DFT results

Calculations on rock-salt europium sulfide (space group Fm-3m, #225) with PBE+D3 yield a ΔH_f of -2.3 eV/atom. As measured, EuS (Fm-3m) has a formation enthalpy of -2.313 eV/atom (298 K).
Calculations on hexagonal YCo₃B₂ (space group P6/mmm, #191) with RPBE yield a unit-cell parameter a of 5.041 angstrom and a c of 3.032 angstrom. When YCo3B2 (P6/mmm) is measured, a = 5.042 Å (298 K).
Calculations on rhombohedral YFe₃ (space group R-3m, #166) with r2SCAN0 yield a unit-cell parameter a of 5.323 angstrom and a c of 25.089 angstrom. As measured, YFe3 (R-3m) has a = 5.133, c = 24.6 Å (PuNi3 type).
Calculations on Tl-2212 (Tl-2212) with PBE0 yield a unit-cell parameter a of 3.865 angstrom and a c of 29.953 angstrom. Experimentally, it has a = 3.855, c = 29.318 Å (some Tl/Ca site mixing).
With BLYP, we obtain for full-Heusler Pd₂HfIn a ΔH_f of -0.6 eV/atom.
Calculations on C-type yttrium oxide with HSE06+D3 yield an effective isotropic shear modulus μ of 68.5 GPa, an isotropic Young's modulus of 179 GPa, an isotropic Poisson's ratio of 0.310, an elastic stiffness constant C11 of 232 GPa, an elastic stiffness constant C12 of 119 GPa and an elastic stiffness constant C13 of 119 GPa. Measurements on it find a shear modulus of 66.3 GPa (cubic), a Young's modulus of 181.1 GPa (polycrystal, 293 K), a Poisson's ratio of 0.292 (cubic, polycrystal, 298 K, resonance), a C11 of 233 GPa (cubic, single crystal, 298 K) and a C12 of 101 GPa (cubic, single crystal, 298 K).
With BEEF-vdW, we obtain for hcp thulium (space group P6₃/mmc, #194) a unit-cell parameter a of 3.553 angstrom and a c of 5.526 angstrom. When it is measured, a = 3.538, c = 5.555 Å (hcp).
With DFT (LDA), we obtain for rock-salt yttrium monosulfide a bulk modulus K of 111 GPa. When it is measured, the bulk modulus is 93 GPa.
With PBE+D3, we obtain for half-Heusler hafnium nickel tin (space group F-43m, #216) an effective isotropic shear modulus μ of 83.1 GPa, an isotropic Young's modulus of 207 GPa, an isotropic Poisson's ratio of 0.246, an elastic stiffness constant C11 of 258 GPa, an elastic stiffness constant C12 of 74.9 GPa and an elastic stiffness constant C13 of 74.9 GPa. As measured, it has a shear modulus of 65.9 GPa (half-Heusler, isotropic polycrystal, printed as c44, RUS), a Young's modulus of 161.1 GPa (half-Heusler, polycrystal, hot-pressed, RUS) and a Poisson's ratio of 0.223 (half-Heusler, polycrystal, hot-pressed).
Calculations on Sr(NO3)2 (space group Pa-3) with hybrid DFT (HSE06) yield a mean atomic volume of 13 Å³ per atom. When it is measured, the volume is 13.23 Å³/atom (diffraction).
Calculations on chalcopyrite CuGaS2 (space group I-42d) with BLYP (remark: the highest of several in any direction) yield an ω_LO(q → 0) of 340 cm^-1.
Calculations on chalcopyrite zinc tin phosphide (space group I-42d, #122) with DFT (r2SCAN) yield a unit-cell parameter a of 5.650 angstrom and a c of 11.323 angstrom. As measured, it has a = 5.65, c = 11.3 Å.
Calculations on hydroxyl topaz (Al₂SiO₄(OH)₂) (space group Pnma, #62) with optB88-vdW yield an effective isotropic shear modulus μ of 104 GPa, an isotropic Young's modulus of 255 GPa, an isotropic Poisson's ratio of 0.225, an elastic stiffness constant C11 of 334 GPa, an elastic stiffness constant C12 of 79.9 GPa and an elastic stiffness constant C13 of 116 GPa.
Calculations on BaHgS2 (space group Pmc21) (on the r2SCAN+rVV10 structure) with LC-ωPBE yield a theoretical lowest direct bandgap of 6.64 eV.
Calculations on trigonal BiTeI (bismuth telluroiodide) (space group P3m1, #156) with r2SCAN+D3 yield a unit-cell parameter a of 4.363 angstrom and a c of 7.025 angstrom. In experiments on it, a = 4.31, c = 6.83 Å (CdI2 type (C6)).
Calculations on rhombohedral perovskite cesium germanium iodide with hybrid DFT (HSE06) yield a ΔH_f of -0.9 eV/atom.
With vdW-DF3-opt2, we obtain for rock-salt ytterbium phosphide a mean atomic volume of 22 Å³ per atom. Experiment gives YbP (Fm-3m) a volume of 21.39 Å³/atom (diffraction).
Calculations on orthorhombic LuFeO₃ (space group Pnma, #62) with PBE+U yield a unit-cell parameter a of 5.597 angstrom, a unit cell dimension b of 7.692 angstrom and a c of 5.252 angstrom. In the lab, it shows a = 5.215, b = 5.554, c = 7.564 Å (orthorhombic perovskite, Pbnm setting, powder XRD, on the paper's own axes).
With HSEsol, we obtain for orthorhombic GdFeO₃ (gadolinium orthoferrite) (space group Pnma, #62) (remark: of the electrons alone, at long wavelengths) a n of 2.28 and a birefringence of 0.0408.
With BLYP, we obtain for orthorhombic BaGd₂ZnO₅ (space group Pnma, #62) a mean atomic volume of 15 Å³ per atom. As measured, BaGd2ZnO5 (Pnma) has a volume of 14.36 Å³/atom (diffraction).
With LAK, we obtain for NiAs-type manganese arsenide a spin moment of manganese of 3.99 μ_B and a spin moment of arsenic of 0.20 μ_B. When it is measured, the ordered moment is 3.4 μB (NiAs type, for Mn) and the ordered moment is 0.23 μB (NiAs type, for As, induced, antiparallel to Mn moment, neutron diffraction).
Calculations on orthorhombic HfAu₃ (space group Pmmn, #59) with HSE06+D3 yield a unit-cell parameter a of 4.770 angstrom, a unit cell dimension b of 5.923 angstrom and a c of 4.862 angstrom.
With revPBE, we obtain for perite (PbBiO₂Cl) a unit-cell parameter a of 5.777 angstrom, a unit cell dimension b of 13.047 angstrom and a c of 5.704 angstrom. When PbBiO2Cl (Cmcm) is measured, a = 5.627, b = 12.425, c = 5.575 Å (diffraction, on the paper's own axes).
With BEEF-vdW, we obtain for NiAs-type AuSn a mean atomic volume of 25 Å³ per atom. Experiment gives AuSn (P63/mmc) a volume of 22.35 Å³/atom (diffraction).